DFT results

## NiTaSi (No. 216)
PBEsol results
remark: without LO-TO splitting
highest optical phonon frequency at Γ: 309 1/cm

## Ir7Ti (No. 225), (001) biaxial strain, ε = -1%
GFN1-xTB (tight binding) results
remark: without LO-TO splitting
highest optical phonon frequency at Γ: 184 1/cm

## YFe2Ga2C (P4/mmm), +3% biaxial strain in the (001) plane
r²SCAN results
remark: without LO-TO splitting
highest optical phonon frequency at Γ: 419 1/cm

## LuKS2 (No. 166)
PET-OMAD-S (machine-learned potential) results
remark: without LO-TO splitting
highest optical phonon frequency at Γ: 245 1/cm
experimental value: highest zone-centre phonon = 287 cm⁻¹ (single crystal, 300 K, Raman)

## Al4Ga (I4/m)
LDA results
remark: without LO-TO splitting
highest optical phonon frequency at Γ: 294 1/cm

## Ti3CN2 (No. 164)
PET-OMAD-S (machine-learned potential) results
remark: without LO-TO splitting
highest optical phonon frequency at Γ: 676 1/cm

## InAuPd4 (No. 12), at 12 gigapascals
r²SCAN results
remark: without LO-TO splitting
highest optical phonon frequency at Γ: 225 1/cm

## NiZrHfS4 (No. 8), (001) biaxial strain, ε = -1%
r²SCAN results
remark: without LO-TO splitting
highest optical phonon frequency at Γ: 382 1/cm

## Al2In3P3As2 (No. 44), (001) biaxial strain, ε = -2%
PBEsol results
remark: without LO-TO splitting
highest optical phonon frequency at Γ: 422 1/cm

## SrLiAs (No. 187)
PBEsol+D3 results
remark: without LO-TO splitting
highest optical phonon frequency at Γ: 418 1/cm

## MgSiF6 (No. 225)
LDA results
remark: without LO-TO splitting
highest optical phonon frequency at Γ: 752 1/cm

## HgMgTe2 (No. 31)
HISS results
remark: without LO-TO splitting
highest optical phonon frequency at Γ: 238 1/cm

## AlZn2Y3Mg3 (No. 189)
PBEsol results
remark: without LO-TO splitting
highest optical phonon frequency at Γ: 312 1/cm

## SnHfO4 (No. 141)
WC results
remark: without LO-TO splitting
highest optical phonon frequency at Γ: 828 1/cm

## TiPdNiAl (F-43m)
r²SCAN results
remark: without LO-TO splitting
highest optical phonon frequency at Γ: 297 1/cm

## Ge2Ga2Se5 (No. 160)
r2SCAN+rVV10 results
remark: without LO-TO splitting
highest optical phonon frequency at Γ: 262 1/cm